Simulation summary

Formula; Symmetry; Case; Functional; Remark; Result; measured
2H-tungsten(IV) selenide; -; (0001) plane strained biaxially by +1.5%; rev-vdW-DF2; -; volume 21.1 Å³/atom; unstrained WSe2 (P63/mmc): volume = 20.26 Å³/atom (diffraction)
In2ScYN4; No. 123; (001) plane strained biaxially by +3.6%; HSE06; -; "calculated smallest direct gap 0.740 eV; energy relative to the unstrained cell 31.00 meV/atom; mean in-plane stress, positive in tension 9.959 GPa"; -
ordered Mg0.2Zn0.8S0.6Te0.4; No. 44; -; PET-OMat-S+D3(BJ) (machine-learned potential); without LO-TO splitting; highest zone-center phonon 356 cm-1; -
PtCo3Mo2; No. 187; -; EAM (force field); without LO-TO splitting; highest zone-center phonon 268 cm-1; -
Sc4AsP2Te; No. 65; -; HSE06; -; volume 20.6 Å³/atom; -
La2Co4Ge3As; Amm2; -; r2SCAN; -; calculated band gap 0.00 eV; -
beta-molybdenum monoboride; No. 63; (001) plane strained biaxially by +0.8%; MACE-MPA-0 (machine-learned potential); without LO-TO splitting; highest zone-center phonon 678 cm-1; -
ordered LiHgP0.5Sb0.5; No. 160; uniaxially strained by -0.5% along [1-100]; PBEsol; -; "density of states within about 0.2 eV of the Fermi level 0.097 states/eV per atom; energy relative to the unstrained cell 0.091 meV/atom; uniaxial stress, positive in tension -0.267 GPa"; -
NbNi2Ga; Immm; -; HSE06; -; calculated band gap 0.00 eV; NbNi2Ga (Heusler, Fm-3m): band gap = 0 eV (a metal, no gap)
ZrPt2Se5Te; Cm; -; rVV10; without LO-TO splitting; highest zone-center phonon 248 cm-1; -
ordered Mg0.25Zn0.75O; No. 215; uniaxially strained by -4.5% along [001]; mTASK; -; calculated band gap 2.78 eV; Mg0.25Zn0.75O (alloy, wurtzite, P63mc): band gap = 3.8 eV (film, 300 K, optical absorption)
AlSc3Si2; No. 71; -; HSE06; -; lowest optical phonon at the zone centre (negative if imaginary) 157.3 cm⁻¹; -